Calculated properties

Calculations on IrTiZn (21-30) (P63/mmc) with r2SCAN meta-GGA yield a workfunction of 3.95 eV.
With HSE06 hybrid DFT, we obtain for BC4LiN4 (P-43m) a calculated minimum direct energy gap of 8.12 eV.
With r2SCAN meta-GGA, we obtain for Hf2ZrNi4Si4 (Immm) a net spin moment of 0.00 μB per atom.
Calculations on BaS2 (10-1) (C2/c) with the study of adsorption in HSE06 (starting from r2SCAN+rVV10's structures) yield a ΔE_H* (HSE06) of 0.73 eV.
With r2SCAN+rVV10, we obtain for Ge3Se4 (210) (P212121) a surface energy σ of 0.23 J/m^2.
With r2SCAN+rVV10, we obtain for SbTe6Tl9 (211) (I4) (remark: perhaps lowered by a distortion) a surface energy σ of 0.36 J/m^2.
With r2SCAN+rVV10, we obtain for olivine-type GeMn2Se4 a ΔEf of -0.66 eV/atom.
Calculations on wolframite-type MgWO4 (P2/c) with r2SCAN+U, quasi-harmonic to first order yield an αV/3 (300 K, r2SCAN+U) of 7.5 ppm/°C, an average linear CTE (300–1000 K, r2SCAN+U) of 9.1 ppm/°C, a mode-averaged Gruneisen parameter ⟨γ⟩ at room temperature calculated with r²SCAN+U of 1.20 and a thermal pressure coefficient (∂P/∂T)_V at room temperature (r2SCAN+U) of 3.27 MPa/K. Experimentally, it has a linear thermal expansion coefficient of 8.26 10⁻⁶/K (along b, 303 to 873 K, high-temperature powder XRD).
With r2SCAN+rVV10, we obtain for Ag2HgGeSe2S2 (P1) an elastic shear modulus of 14 GPa and a Young's modulus (Y) of 39 GPa.
Calculations on Nd2O4 (11-1) (C2/m) with HSE06, as a correction to r2SCAN (remark: 4f levels left out) yield an EA (HSE06) of 1.17 eV and an ionisation energy calculated with HSE06 of 6.33 eV.
Calculations on Al2GaInO6 (Cm) with r2SCAN+rVV10 yield a net spin moment of 0.00 μB per atom.
Calculations on interstitial aluminum (Al_{i}) in Ag2CdSe3SiTe (Cm) with r2SCAN+rVV10, against HSE06's band edges yield a trap depth of the deepest defect level, relative to the nearest band edge of 0.55 eV.
With r2SCAN meta-GGA, we obtain for Cu9Sn2Y (110) (P4/mbm) (remark: on the Cu2Sn side of (110), C next to Cu, O to Cu and Y) a r2SCAN CO2* dissociation barrier of 0.36 eV and a r2SCAN dissociative adsorption energy of CO2 (adjacent fragments) of -1.03 eV.
With r2SCAN+rVV10, we obtain for AlO4P (10-1) (P21) (atoms: as cut, against: water) a semi-local DFT ionization potential (IP) of 6.99 eV and an electron affinity χ from a semilocal functional of 0.75 eV.
Calculations on Ag2Cu3 (P4/m) with r2SCAN meta-GGA yield a net spin moment of 0.00 μB per atom.
With r2SCAN meta-GGA, we obtain for Sc3NiSi3 (Pnma) an average volume per atom of 16.5 A^3/atom.
With r2SCAN meta-GGA, we obtain for interstitial boron (B_{i}) in GeZr3 (P42/n) an E_bind (single B interstitial) of 0.28 eV, a relaxation volume Ω_rel of an interstitial boron atom of 7.2 Å^3 and a change in total magnetization of the cell upon insertion of one B atom of 0.24 μB.
Calculations on Ag2F4Ni (110) (Pbam) with r2SCAN meta-GGA yield a surface energy σ of 0.61 J/m^2.
With r2SCAN+U, we obtain for NiO4V (Cmcm) a ΔEf of -1.69 eV/atom.
Calculations on ILiMg2O6 (R3) with a hybrid's calculation of manganese's light (HSE06 ΔSCF on r2SCAN+U's structure, scaled to measurement) yield a Mn²⁺ emission energy of 1.654 eV.
Calculations on LaN3V (P1) with HSE06 hybrid DFT yield a calculated minimum direct energy gap of 2.01 eV and a calculated band gap in the presence of spin-orbit coupling of 1.62 eV.
With r2SCAN meta-GGA, we obtain for Cu2GeS3SeZn (Cm) an average volume per atom of 19.3 A^3/atom.
With derived from HSE06, and from the study of a defect (r2SCAN, against HSE06's band edges, with one trapped carrier's self-interaction removed), we obtain for strontium-site rubidium (Rb_{Sr}) in O8SrTe3 (P42/m) an impurity acceptor level depth, measured from the closest band edge of 0.46 eV.
Calculations on Ir2PbTb2 (11-1) (C2/c) with r2SCAN meta-GGA yield a surface energy σ of 1.11 J/m^2.